With PBE+D3(BJ), we obtain for a sheet of rhombohedral NiClI [R3m] (3L) a maximum local spin moment of 1.355 Bohr magnetons. With PBEsol, we obtain for Mg3FeSi2O8 [Pmc21] a maximum local spin moment of 3.572 Bohr magnetons. Calculations on a sheet of GeCrTe3 with PBE yield a maximum local spin moment of 3.068 Bohr magnetons. Calculations on orthorhombic CrCoS2Br2 [Pmm2] with HSE03 yield a maximum local spin moment of 2.807 Bohr magnetons. Calculations on a (110) slab of cubic Mn2CoFe [F-43m] (4.0 Å thick) with r2SCAN+rVV10 yield a maximum local spin moment of 4.021 Bohr magnetons. Calculations on a (100) film of VO2 (with a thickness of about 11 Å) with HSE06+D3(BJ)-ATM yield a maximum local spin moment of 1.068 Bohr magnetons. Calculations on a (11-20) slab of trigonal MnSiSb2 [P3m1] (5.9 Å thick) with vdW-DF2 yield a maximum local spin moment of 2.772 Bohr magnetons. With PBEsol, we obtain for tetragonal CoFe2O3 [I4/mmm] a maximum local spin moment of 3.668 Bohr magnetons. With PBE, we obtain for a neutral As vacancy in orthorhombic Al3PAs2 [Imm2] (30-atom supercell) a maximum local spin moment of 0.059 Bohr magnetons. Calculations on rhombohedral Bi2MnTe4 [R-3m] with LDA yield a maximum local spin moment of 4.589 Bohr magnetons. When it is measured, the ordered moment is 4.04 μB (for Mn, 10 K, neutron powder diffraction). With PBE+U, we obtain for MnCoSn2O6 [R3] (remark: not the ground state) a maximum local spin moment of 4.522 Bohr magnetons. Calculations on SbNiO3 [R3] with r2SCAN+rVV10 yield a maximum local spin moment of 1.616 Bohr magnetons. With r2SCAN, we obtain for a neutral As vacancy (next to 3 Al and 1 Ga) in trigonal Al2GaPAs2 [P3m1] (biaxially strained by +1.5% in the (0001) plane (ordered-cell indices), supercell of 24 atoms) a maximum local spin moment of 0.071 Bohr magnetons. Calculations on Al2FeO4 spinel with PBEsol yield a maximum local spin moment of 3.344 Bohr magnetons. With PBE+U, we obtain for a (010) slab of monoclinic CoLiF4 [P21/c] (7.2 Å thick) (remark: not the ground state) a maximum local spin moment of 3.262 Bohr magnetons. Calculations on a neutral C vacancy in 2H-SiC [P63mc] (36-atom cell) with PBE yield a maximum local spin moment of 0.178 Bohr magnetons.